LDA run on WFeIrRh (space group I-4m2, tetragonal) finished: calculated band gap = 0.0 eV
DD-PBE0 run on InAl2PAs2 (space group P3m1, trigonal) finished: calculated band gap = 1.5 eV
r²SCAN run on Zr2TiAu (space group P4/mmm), +1.6% biaxial strain in the (100) plane, other dimensions held finished: calculated band gap = 0.0 eV
GW (G0W0@r2SCAN) run on SnSi3 (space group P-4m2, tetragonal), [100] axis strained by +3%, remaining dimensions unchanged finished: calculated band gap = 0.8 eV
r²SCAN run on LaCu2InO4 (space group P-3m1) finished: calculated band gap = 0.7 eV
HSE06 run on Sc4Ni3PtSb4 (space group P-43m, cubic) (remark: doubtful: the gap is so narrow that the bands may be crossed or inverted) finished: calculated band gap = 0.1 eV
MN15 run on LiHSe (lithium hydroselenide) (space group Cc, monoclinic), +0.8% uniaxial strain parallel to [001] finished: calculated band gap = 5.0 eV
TM run on InGaAsSb (space group P21/m) finished: calculated band gap = 0.0 eV
r²SCAN run on Ta4W2Ti3 (space group P-3m1), on the lattice of Ta4W2Mo3 finished: calculated band gap = 0.0 eV
r²SCAN run on Sr3Sc2Cu2O5Se2 (space group I4/mmm) finished: calculated band gap = 2.0 eV [experiment: band gap 2.9 eV]
r2SCAN+D3(BJ) run on Cu2ZnSnSe4 (copper zinc tin selenide) (space group I-42m, tetragonal), under biaxial strain of +1% in the (110) plane finished: calculated band gap = 0.0 eV [experiment: unstrained Cu2ZnSnSe4 (I-4): band gap 0.98 eV (powder, diffuse reflectance)]
rev-vdW-DF2 run on Al5As3Sb2 (space group R3m, rhombohedral), using the Ga5As3Sb2 cell parameters finished: calculated band gap = 0.6 eV
r²SCAN run on Ba4Pt2ZnCuSb4 (space group Imm2, orthorhombic) finished: calculated band gap = 0.0 eV
GGA-PBEsol run on PtAu2In (space group I-4m2, tetragonal) finished: calculated band gap = 0.0 eV
HSE06 run on BaRu2O6 (space group P-31m, trigonal), using the CaRu2O6 cell parameters finished: calculated band gap = 0.0 eV
evGW0@r2SCAN run on wurtzite zinc telluride, under +1.12% shear between [0001] and [1-100] finished: calculated band gap = 2.6 eV [experiment: ZnTe (P63mc): band gap 2.3 eV (nanostructure, micro-photoluminescence of single nanowires at room temperature)]
HSE06 run on Pb2Cd2S3Se (space group R-3m, rhombohedral), under +3.6% shear between [1-100] and [0001] finished: calculated band gap = 1.2 eV
HSEsol+SOC run on HfZrTiS6 (space group P312) finished: calculated band gap = 1.3 eV
HSE03 run on AlBN2 (space group Pm, monoclinic) finished: calculated band gap = 2.4 eV
rSCAN run on MgPt6Ag (space group Fm-3m, cubic) finished: calculated band gap = 0.0 eV
HSE06 run on Ti2ZnAl3 (space group P63/mmc) finished: calculated band gap = 0.0 eV
HSE06 run on ZrAuGa (space group F-43m) finished: calculated band gap = 0.9 eV
r²SCAN run on MnFeNiGa (space group F-43m, cubic), at a pressure of 2.5 GPa finished: calculated band gap = 0.0 eV
HISS run on SnGeAs2 (space group I-42d, tetragonal) (remark: doubtful: it relaxed to a cell whose proportions differ from the given one's by over 8%) finished: calculated band gap = 0.0 eV